1. wurtzite GaN: HSE06 enthalpy of formation -0.56 eV/atom; vs observed: formation enthalpy -100 kJ/mol
2. Ti3Te4 [C2/m]: r2SCAN+rVV10 enthalpy of formation -0.88 eV/atom
3. PtIn2I6 [R-3]: r2SCAN+rVV10 enthalpy of formation -0.33 eV/atom
4. Hf3Tc3GaGe2 [P-62m]: r²SCAN enthalpy of formation -0.68 eV/atom
5. CaCo2Ge2 [I4/mmm]: r²SCAN enthalpy of formation -0.40 eV/atom
6. NbON [Pca21]: optB86b-vdW enthalpy of formation -1.90 eV/atom
7. HgTiO3 [C2/m]: r2SCAN+D4 enthalpy of formation -2.18 eV/atom
8. K2TiOF4 [P4mm]: HSE06 enthalpy of formation -3.23 eV/atom
9. CaGaAl [P-6m2]: PBEsol enthalpy of formation -0.40 eV/atom
10. CsRh2P2 [I4/mmm]: r²SCAN enthalpy of formation -0.87 eV/atom
11. CoTe2 [C2/m]: r2SCAN+rVV10 enthalpy of formation -0.18 eV/atom; vs observed: CoTe2 (Pnnm): formation enthalpy -19.5 kcal/mol (measured at 603-723 K, corrected to 298 K with estimated heat capacity change, emf cell)
12. LaRuSn [Pnma]: r²SCAN enthalpy of formation -0.58 eV/atom
13. TbAlGeTe [P3m1]: PBEsol enthalpy of formation -0.72 eV/atom
14. Mg2RhAl [F-43m]: PBEsol enthalpy of formation -0.37 eV/atom
15. ordered Cs0.5Rb0.5ClF [I4mm]: r²SCAN enthalpy of formation -2.00 eV/atom
16. Ca2Ag2Be15 [R-3m]: r²SCAN enthalpy of formation 0.10 eV/atom
17. Na2Ti2Sb2O [I4/mmm]: r2SCAN+rVV10 enthalpy of formation -1.26 eV/atom
18. NO3Cl [P21/m]: vdW-DF3-opt2 enthalpy of formation -0.22 eV/atom
19. Bi2Pd2O7 [Fd-3m]: r²SCAN enthalpy of formation -0.87 eV/atom
20. ordered Na0.5Li1.5SO4 [P3]: r²SCAN enthalpy of formation -2.01 eV/atom
21. NaInSi2O6 pyroxene: HSE06 enthalpy of formation -2.49 eV/atom
22. Ba3PbS4 [I4/mmm]: r²SCAN enthalpy of formation -1.98 eV/atom
23. Sc2Zr2C3 [Cmmm]: r2SCAN+rVV10 enthalpy of formation -0.82 eV/atom
24. Eu2SnF6 [I4/mmm]: r2SCAN+rVV10 enthalpy of formation -3.53 eV/atom
25. C15 CaAl2: r²SCAN enthalpy of formation -0.36 eV/atom; vs observed: formation enthalpy -100 kJ/mol
26. LuOBr [Pmmn]: r2SCAN+D4 enthalpy of formation -3.15 eV/atom
27. LiSnAs [Pca21]: r²SCAN enthalpy of formation -0.36 eV/atom
28. RbRhP [P4/nmm]: vdW-DF3-opt2 enthalpy of formation -0.62 eV/atom
29. YTh3C3O [Pm-3m]: r²SCAN enthalpy of formation -1.10 eV/atom
30. MnSbTe2Br [P3m1]: r2SCAN+rVV10 enthalpy of formation -0.50 eV/atom
31. hexagonal ZrP [P63/mmc]: r²SCAN enthalpy of formation -1.56 eV/atom
32. Ca4Bi3Sb [Pm-3m]: r²SCAN enthalpy of formation -0.70 eV/atom